antiperovskite K3OI: calculated and measured properties

Volume
- expt.: 29.49 Å³/atom (diffraction)
- calculated, PBEsol+D4: 28.51 Å³/atom
- calculated, MACE-MPA-0 (machine-learned potential): 31.92 Å³/atom
- calculated, DFT (PBE): 31.1 Å³/atom
- calculated, sX-LDA: 27.48 Å³/atom
- calculated, PET-OMat-S (machine-learned potential): 31.11 Å³/atom
- calculated, hybrid DFT (HSE06): 30.17 Å³/atom
- calculated, PBEsol+D3(BJ): 27.32 Å³/atom
- calculated, SevenNet-0 (machine-learned potential): 30.76 Å³/atom
- calculated, DFT-LDA: 27.14 Å³/atom
- calculated, TM: 29.28 Å³/atom
- calculated, DFT (PBEsol): 29.25 Å³/atom
- calculated, revTPSS: 30.66 Å³/atom
- calculated, DFT (r2SCAN): 29.71 Å³/atom
- calculated, PBE+D3(BJ): 29.4 Å³/atom

Lattice constant a
- expt.: 5.283 Å (diffraction)
- calculated, DFT (PBEsol): 5.268 Å
- calculated, hybrid DFT (HSE06): 5.323 Å
- calculated, DFT (r2SCAN): 5.296 Å